| compound | method | atomic volume [Å³/atom] | experiment |
|---|---|---|---|
| rock-salt cesium iodide | DFT-PBE | 61 | CsI (Pm-3m): volume 47.62 Å³/atom (diffraction) |